DFT results

| formula | space group | case | method | volume [Å³ per atom] | measured |
|---|---|---|---|---|---|
| La2MgZnN | P4/mmm | at 4.5 GPa | r2SCAN meta-GGA | 21.4 | - |
| cobalt monosilicide | Pnma | - | HISS | 10.9 | - |
| Ba2ScO3 | Immm | - | HSE06 hybrid DFT | 18.4 | - |
| calcium stannate | R-3 | uniaxial strain ε = -2% along [11-20] | rigid-ion Morse (force field) | 13.3 | unstrained CaSnO3 (R-3): volume 13.29 Å³/atom (diffraction) |
| elpasolite Cs2NaLuF6 | - | - | DFT (PBEsol) | 17.9 | - |
| Ge3Si7 | Imm2 | - | SevenNet-l3i5 (machine-learned potential) | 21.4 | - |
| BaAg2Ge2 | I4/mmm | - | optB86b-vdW | 22.9 | volume 22.42 Å³/atom (diffraction) |
| Mg5Y | P4/mmm | - | r²SCAN+SOC | 24.1 | - |
| Ge3ScGaTe6 | R3m | - | DFT-LDA | 26.5 | - |
| L21 FeCo2Ge | - | uniaxial strain ε = +1.2% along [110] | SevenNet-0 (machine-learned potential) | 11.8 | - |
| ZrTiN2O | C2/m | - | SevenNet-0 (machine-learned potential) | 12.5 | - |
| Hg2SbI2 | P-1 | - | r²SCAN+D3(BJ)-ATM | 36.5 | - |
| K2MgSiS4 | I-42m | - | MACE-MPA-0 (machine-learned potential) | 24.2 | - |
| Li2H4O2BrI | Pmm2 | uniaxial strain ε = +0.5% along [001] | r²SCAN+D3(BJ) | 13.8 | - |
| LiIBr2 | P6_3/mmc | uniaxial strain ε = -1% along [1-100] | DFT (PBEsol) | 30.1 | - |
| sodium yttrium oxide | P6_3/mmc | uniaxial strain ε = -2% along [11-20] | PET-OMat-S (machine-learned potential) | 14.2 | unstrained NaYO2 (C2/c): volume 13.62 Å³/atom (diffraction) |
| BeCdO2 | Pmn2_1 | - | PET-MAD-S 1.6 (machine-learned potential) | 10.2 | - |
| Ba6Co2NiGe3 | Cm | - | PET-OMat-S (machine-learned potential) | 35.4 | - |
| AlAs | P42/mnm | - | DFT (PBEsol) | 24.1 | AlAs (F-43m): volume 22.67 Å³/atom (diffraction) |
| La6Zn4AlGa | I4/mmm | - | SevenNet-l3i5 (machine-learned potential) | 26.8 | - |
| RbK3Na2As2 | P3m1 | uniaxial strain ε = -2% along [11-20] | DFT (PBEsol) | 32.3 | - |
| indium vanadate-III | - | biaxially strained by -0.75% in the (100) plane | DFT-LDA | 13.1 | unstrained InVO4 (Cmcm): volume 13.53 Å³/atom (diffraction) |
| BaAu2Si2 | I4/mmm | - | optPBE-vdW | 22.0 | - |
| Co5Al2In | I4/mmm | - | r2SCAN meta-GGA | 12.4 | - |